According to r2SCAN+rVV10, Na4P4O12·4H2O (P-1) has a magnetic moment of 0.00 Bohr magnetons per atom.
At the r2SCAN level, Os<sub>5</sub>TaHf<sub>4</sub> (P4/mmm, #123) shows a magnetic moment of 0.00 Bohr magnetons per atom.
At the r2SCAN+rVV10 level, La3SbI3 (I4132) shows a ΔE<sub>f</sub> of -1.54 eV atom⁻¹.
According to r2SCAN+U, GaCrF6 (R-3) (remark: not an altermagnet) has a spin polarisation of the current along its most favourable direction of 0.00 %, a maximum altermagnetic spin splitting of 0.00 eV and an avg. altermagnetic splitting ΔE<sub>avg</sub> of 0.000 eV.
According to G0W0 with spin-orbit coupling, PdSO<sub>3</sub> (P2<sub>1</sub>/m, #11) has a calculated VBM–CBM gap of 2.79 eV.
At the r2SCAN+U level, V<sub>2</sub>HfO<sub>6</sub> (C2/m, #12) shows a mean atomic volume of 13.6 Å3/atom.
According to HSE06, Ba2MgP2 (Cmc21) has a calculated VBM–CBM gap of 1.57 eV.
According to r2SCAN+rVV10, a (100)-oriented surface of Cd<sub>4</sub>TeSe<sub>3</sub> (Pmm2, #25) has a surface formation energy of 0.44 J m-2.
According to r2SCAN, Al<sub>2</sub>SrS<sub>4</sub> (Fddd, #70) has a magnetic moment of 0.00 Bohr magnetons per atom.
At the r2SCAN level, a (100)-oriented surface of B2 MgO shows a surface formation energy of 0.65 J m-2. Measurements on MgO (Fm-3m) find a surface energy of 1.15 J/m² ((100) face, 293 K, effective fracture surface energy, may include plastic work, cleavage).
At the r2SCAN level, CuVO3 (Im-3) shows a modulus of rigidity (G) of 111 GPa and an elastic modulus of 288 GPa.
According to G0W0@HSE06 with spin-orbit coupling, Sb<sub>2</sub>TeI (R-3m, #166) (start: HSE06) has a calculated VBM–CBM gap of 0.39 eV.
According to HSE06, C<sub>18</sub>H<sub>14</sub>O<sub>2</sub>N<sub>4</sub> (C2/c, #15) has a calculated VBM–CBM gap of 3.82 eV.
At the r2SCAN level, Ca4AsBr5 (C2/m) shows a density of 3.36 g/cm3, an energy relative to competing phases of 2 meV per atom and a cohesive energy of 3.92 eV atom⁻¹.
At the r2SCAN level, Al<sub>2</sub>Th<sub>2</sub>C<sub>3</sub> (Pnnm, #58) shows an incompressibility of 149 GPa.
According to r2SCAN, B2 RhY has a density of 7.98 g/cm3, an energy relative to competing phases of -82 meV per atom and an electronic DOS g(E<sub>F</sub>) of 0.44 per eV per atom.
At the r2SCAN level, the (10-11) surface of Nb2Co3Ga (P63/mmc) shows a workfunction of 3.96 eV.
According to r2SCAN, a (010)-oriented surface of AlGa<sub>2</sub>N<sub>3</sub> (Imm2, #44) has a surface formation energy of 2.04 J m-2.
At the r2SCAN level, VSnO<sub>2</sub> (R-3m, #166) (remark: the magnetic order is undecided) shows a maximum local magnetic moment of 1.50 μ_B, a μ_0M_s of 0.00 T, a Fermi-level spin polarization magnitude of 0.00 % and an energetic preference for ferromagnetism over the lowest-lying alternative ordering of -2 meV per magnetic atom.
According to r2SCAN+rVV10, a (010)-oriented surface of AlIn<sub>2</sub>PS<sub>3</sub> (Cm, #8) has an ionization energy of 6.02 eV.
At the r2SCAN level, a (21-31)-oriented surface of AlSc<sub>3</sub>O<sub>6</sub> (R-3, #148) shows a surface formation energy of 1.50 J m-2.
At the PBEsol+DMFT at 600 K with a fixed double counting, paramagnetic level, NiNbAs (Pnma, #62) shows a calculated paramagnetic-phase band gap from dynamical mean-field theory of 0.0 eV, a m*/m<sub>DFT</sub> from DMFT of 1.18, a Sommerfeld coefficient γ per formula unit from DMFT of 1.0 mJ/(mol K²), an instantaneous local moment from dynamical mean-field theory of 1.724 μ_B and a long-time μ<sub>loc</sub> (DMFT) of 0.02 μ_B.
At the r2SCAN level, a (0001)-oriented surface of Ta<sub>3</sub>NiS<sub>6</sub> (P6<sub>3</sub>22, #182) shows a workfunction of 4.82 eV.
At the r2SCAN level, Fe3Pd4Cu (P4/mmm) shows a ΔE<sub>f</sub> of -0.13 eV atom⁻¹.
At the r2SCAN+rVV10 level, a (10-1)-oriented surface of HI<sub>3</sub> (P-1, #2) shows a surface formation energy of 0.14 J m-2.
According to HSE06, Y2Mn2O7 (Fd-3m) has a mean atomic volume of 10.9 Å3/atom. In the lab, Y2Mn2O7 (Fd-3m) shows a volume of 11.03 Å³/atom (diffraction).
At the r2SCAN level, Ir<sub>3</sub>Li (Imm2, #44) shows a mean atomic volume of 13.6 Å3/atom. In experiments on it, the volume is 13.57 Å³/atom (diffraction).
At the r2SCAN level, NbLi<sub>2</sub>H<sub>6</sub> (P-62m, #189) shows a mean ΔE for complete H<sub>2</sub> loss of 0.96 eV per molecule and a maximum mass loss as H<sub>2</sub> of 5.36 %.
At the r2SCAN level, Ni (Fm-3m, #225) shows a maximum local magnetic moment of 0.81 μ_B, a μ_0M_s of 0.82 T, a Fermi-level spin polarization magnitude of 76 % and an energetic preference for ferromagnetism over the lowest-lying alternative ordering of 92 meV per magnetic atom. When it is measured, the ordered moment is 0.62 μB (for Ni, neutron scattering) and the saturation magnetisation is 0.641 T.
According to r2SCAN, a (10-14)-oriented surface of Co<sub>2</sub>Sr<sub>3</sub>O<sub>6</sub> (R-3c, #167) has a surface formation energy of 1.11 J m-2.
According to AFQMC on the volume (with the RPA's size correction), GaMgAgSe<sub>3</sub> (Cm, #8) has a B<sub>AFQMC</sub> of 54.2 GPa, an equilibrium volume V<sub>0</sub> from auxiliary-field QMC of 25.06 Å3/atom and a volume correction ΔV/V from AFQMC of 0.0 %.
At the HSE06 level, MgSr<sub>2</sub>BaSi<sub>2</sub>O<sub>8</sub> (P-3m1, #164) shows a calculated E<sub>g</sub> (direct) of 6.83 eV and a calculated band gap including spin-orbit coupling of 6.66 eV.